Calculated properties

formula	symmetry	system	measured	method	result
C2H6Br2SSe	P21/c	at 1 GPa	-	DD-r²SCANH	calculated band gap 4.12 eV
Sn2Co2Ag7Sb	P-3m1	at 12 GPa	-	MS2	magnetic moment 0.29 μB per atom
wurtzite cadmium(II) sulfide	-	+1% [1-100] uniaxial strain, lateral dimensions fixed	unstrained CdS (P63mc): band gap 2.58 eV (at 1.3 K)	PBEsol+D3(BJ)	calculated smallest direct gap 0.935 eV
ordered Mg0.5Zn0.5S	Pmc21	-3.6% [010] uniaxial strain	-	DFT-LDA	calculated smallest direct gap 2.308 eV
Al2NaS3I	Cm	cell parameters taken from AgAl2S3I	-	mBJ	electron effective mass 0.51 electron masses
Ni7Co2Fe3	C2	-	-	PET-OMat-S (machine-learned potential)	volume 11.0 Å³ per atom
Ti3Sn	Pm-3m	-1.6% biaxial strain in the (001) plane	-	HSE	volume 17.7 Å³ per atom
Nb5O2	I4/mmm	-	-	rVV10	density of states within about 0.2 eV of the Fermi level 0.670 states/eV per atom; shear modulus (Hill average) 64.85 GPa; Young's modulus (Hill average) 175.8 GPa; elastic constant C11 290.3 GPa; elastic constant C12 193.5 GPa; elastic constant C13 127.0 GPa